Calculated properties

Li3SbNi2O6 (space group C2/m) / HSE06 / ΔH_f: -1.79 eV/atom
AgPt3AlGa (space group Pmc21) / WC / N(E) within ~0.4 eV of E_F: 0.321 states/eV per atom
YHfCoAs2 (space group P63mc, hexagonal) / HISS+SOC / calculated minimum direct band gap: 0.253 eV
MgNiIn5 (space group P4/mmm, tetragonal), neutral missing Mg atom, simulation box of 28 atoms / PBEsol / N(E) within ~0.4 eV of E_F: 0.439 states/eV per atom
Fr3FeF6 (space group Fm-3m, cubic) / HSE06 / atomic volume: 22.8 Å3/atom
MgY2Sc (space group P4/mmm, tetragonal) / HSE12 / calculated bandgap: 0.00 eV
MnPtNi2 (space group P4/mmm, tetragonal), neutral O interstitial defect, simulation box of 32 atoms / PBEsol / N(E) within ~0.4 eV of E_F: 1.063 states/eV per atom / degree of spin polarisation around E_F: 15.26 %
AuCu5 (space group Cmmm, orthorhombic), (100) face, d_slab = 5.5 Å / rMS-RPBEl / N(E) within ~0.2 eV of E_F: 0.406 states/eV per atom
Sr2CaLaIr (space group P4/mmm) / HSE06 / N(E) within ~0.4 eV of E_F: 0.616 states/eV per atom
TiNbCN (space group C2/m, monoclinic), W on the Ti site (next to 5 C and 1 N), substituted fraction x = 1/12 / SevenNet-l3i5 (machine-learned potential) / substitutional energy: 2.57 eV
MgZnBi, neutral Mg antisite on the Zn site in a sheet, 24-atom host supercell, chemical potentials taken from the elemental phases / WC (remark: doubtful: it includes the strain energy of another functional's geometry) / energy of formation: -0.23 eV
AsP3 (space group R3, rhombohedral), neutral missing P atom, supercell of 36 atoms, under arsenic-rich conditions / PBEsol / energy of formation: 1.55 eV
ScHfAg4 (space group P4/mmm, tetragonal), (110) face, d_slab = 9.9 Å / PBEsol / N(E) within ~0.2 eV of E_F: 0.690 states/eV per atom
magnesium cyanamide (MgCN2) (space group R-3m, rhombohedral), (10-10) face, d_slab = 7.5 Å / HISS / ionization potential (IP): 4.78 eV
chalcopyrite copper aluminum ditelluride, Hf on the Cu site, substituted fraction x = 1/10 / HSE12s / net magnetic moment of the simulation cell (spin only): 3 Bohr magnetons / largest on-site spin moment: 1.198 Bohr magnetons
Au2Al (space group Pnma, orthorhombic), (100) face, d_slab = 6.8 Å / PBEsol / nearest-neighbor distance averaged over all atoms: 2.569 Å / slab thickness between the outermost nuclei: 5.137 Å / shortest interatomic distance d_min: 2.488 Å
CaIrO3-type magnesium metagermanate, Hf on the Mg site, substituted fraction x = 1/6 / B1WC / calculated largest energy gap near the Fermi level: 2.856 eV / calculated E_LUMO − E_HOMO: 2.856 eV [measured: undoped MgGeO3 (Pbca): optical gap = 5.68 eV (polycrystal, 295 K, diffuse reflectance)]
NaZnCdInS4 (space group Cm) / evGW@r2SCAN / calculated bandgap: 3.04 eV
ordered FeGa0.5Al0.5 (space group Fm-3m, cubic) / HISS (remark: doubtful: the run may have ended in a false, metastable or unconverged electronic or spin state) / N(E) within ~0.4 eV of E_F: 0.631 states/eV per atom / degree of spin polarisation around E_F: -77.49 % / largest on-site spin moment: 2.818 Bohr magnetons
Ga2BN3 (space group Amm2, orthorhombic) / r2SCAN+rVV10 / ρ: 4.615 g cm⁻³ / nearest-neighbor distance averaged over all atoms: 1.582 Å / cell length a: 6.087 Å / b: 8.884 Å / unit-cell edge length c: 5.117 Å / mean bond length at the B site for 3-fold coordination: 1.459 Å
InAl7P2As6 (space group Pm, monoclinic), Pb on the Al site (site 6 of 7), substituted fraction x = 1/14 / PBEsol / substitutional energy: 2.01 eV
Hf4Ni4Al2SbAs (space group I-4, tetragonal) / PET-OMat-S (machine-learned potential) / ΔH_f: -0.66 eV/atom
Ca3ScCu4 (space group P4/mmm) / WC / N(E) within ~0.4 eV of E_F: 0.722 states/eV per atom
V3CrMoAl (space group I4/mmm, tetragonal) / r2SCAN-L (remark: doubtful: it includes the strain energy of another functional's geometry) / energy of mixing ΔE_mix (reference states: V3Cr2Al and V3Mo2Al, both in space group P4/mmm): 18.74 meV/atom
Pd5HgSe (space group P4/mmm), Cl substituting for Se, 1 in 4 / r2SCAN / substitutional energy: 1.58 eV
PtAg2 (space group P-3m1, trigonal) / HISS / N(E) within ~0.2 eV of E_F: 0.280 states/eV per atom / mean magnitude of the group velocity on the Fermi surface: 11.37 10⁵ m/s
La3RhAu (space group Cmcm, orthorhombic), (100) face, d_slab = 8.2 Å / HSE06 / electron work function: 2.80 eV
MoCu (space group P4/mmm, tetragonal) / MS1 / N(E) within ~0.2 eV of E_F: 0.727 states/eV per atom / mean magnitude of the group velocity on the Fermi surface: 5.615 10⁵ m/s
Zr2PdSi2 (space group Immm), (100) surface, 7.6 Å film / LDA / N(E) within ~0.2 eV of E_F: 0.823 states/eV per atom
Zr2TiN2 (space group C2/m) / optB88-vdW / N(E) within ~0.2 eV of E_F: 0.428 states/eV per atom
MnCo2Pd3Ni9 (space group Cm) / GAM / magnetic moment: 0.93 μB/atom
Sn3Se4 (space group C2/m, monoclinic) / optB88-vdW / N(E) within ~0.4 eV of E_F: 0.514 states/eV per atom